optB86b-vdW run on orthorhombic SnSe [Pnma, #62] finished: atomic volume = 27.0 Å3/atom [measured: SnSe (Fm-3m): volume 27.27 Å³/atom (diffraction)]
r2SCAN run on W2Sn [P4/nmm] finished: density = 14.00 g cm⁻³, cohesive energy of the solid = 6.08 eV atom⁻¹, Fermi-level density of states = 0.53 per eV per atom
r2SCAN run on In34WN36 [P3, #143] finished: atomic volume = 15.8 Å3/atom
r2SCAN run on Ca17AuMo5ReO36 [P1], (10-2) surface finished: surface formation energy = 0.90 J/m^2
r2SCAN run on Ti2AlC MAX phase [P6_3/mmc, #194] finished: atomic volume = 13.8 Å3/atom
r2SCAN+rVV10 run on Ti2MoTe2S4(0001) slab [P6_3/mmc, #194] finished: E_vac − E_F = 5.83 eV
r2SCAN+rVV10 run on Cu2HgSiTe3Se [Cm, #8], neutral Cu monovacancy (V_Cu) finished: net magnetic moment of the vacancy supercell relative to the pristine supercell = 0.00 Bohr magnetons
r2SCAN+rVV10 run on Cs2WO(O2)F4 [P1, #1] finished: self-trapped hole (STH) level above E_v = 2.93 eV, E_ST (hole) = 1.37 eV
r2SCAN run on Ca5Si2N6 [C2/m, #12] finished: formation energy = -1.33 eV atom⁻¹
r2SCAN run on Mo4NiPt3 [Pmmn, #59] (remark: the magnetic order is undecided) finished: net magnetic moment μ = 0.00 μB/atom
r2SCAN run on La2W3O12 [C2/c, #15] finished: density = 6.56 g cm⁻³, formation energy ΔE_cp relative to the most competing phases = -1 meV atom⁻¹, cohesive energy of the solid = 6.74 eV atom⁻¹ [measured: density 6570 kg/m³]
r2SCAN+U run on Li3FeAl2O6 [P43212] (remark: the magnetic order is undecided) finished: net magnetic moment μ = 0.42 μB/atom
PBEsol run on SrMgRuSi2 [P4/nmm, #129] finished: net magnetic moment μ = 0.00 μB/atom
r2SCAN run on Ti6Ru6OsAl(10-2) slab [C2/m, #12] finished: surface formation energy = 2.86 J/m^2
HSE06 run on InGa7As8 [F-43m, #216] finished: calculated band gap in the presence of spin-orbit coupling = 1.02 eV
r2SCANh run on Cs3Cu6Ti2ReTe4Se8 [P1, #1] finished: calculated min. direct gap = 0.57 eV, calculated band gap in the presence of spin-orbit coupling = 0.55 eV, density = 4.78 g cm⁻³
HSE06 run on In2O3 [C2/m, #12] finished: formation energy = -1.55 eV atom⁻¹ [measured: In2O3 (Ia-3): formation enthalpy -927.4 kJ/mol (298 K)]
HSE06 run on SrCaNd2Ga2O8 [P2_1, #4] (remark: 4f levels left out) finished: calculated min. direct gap = 5.55 eV
r2SCAN's harmonic phonons, and in part a learned potential's expansion of a structure that it relaxed and DFT didn't run on Ba3(AsO4)2 [R-3m, #166] finished: band-gap ZPR with r2SCAN phonons = -666 meV, zero-point plus thermal band-gap renormalisation at 300 K (r²SCAN phonons) = -1073 meV, rate of band-gap change with temperature around 300 K, using r2SCAN lattice dynamics = -2.043 meV/K
r2SCAN+rVV10 run on Sr6Zn2As2Se5 [R-3m, #166] finished: net magnetic moment μ = 0.00 μB/atom
r2SCAN+U run on Ni5Co3O8 [Im-3m, #229] finished: atomic volume = 9.3 Å3/atom
diffusion Monte Carlo on cohesion (with LDA's fixed nodes) run on InAlSi2Se4S2 [I4/mcm] finished: DMC cohesive energy = 3.88 eV atom⁻¹
r2SCAN run on SnTa3O6 [P6_3, #173] finished: net magnetic moment μ = 0.00 μB/atom
r2SCAN+rVV10 run on BeAl2SnAs4 [I-42m] finished: formation energy = -0.43 eV atom⁻¹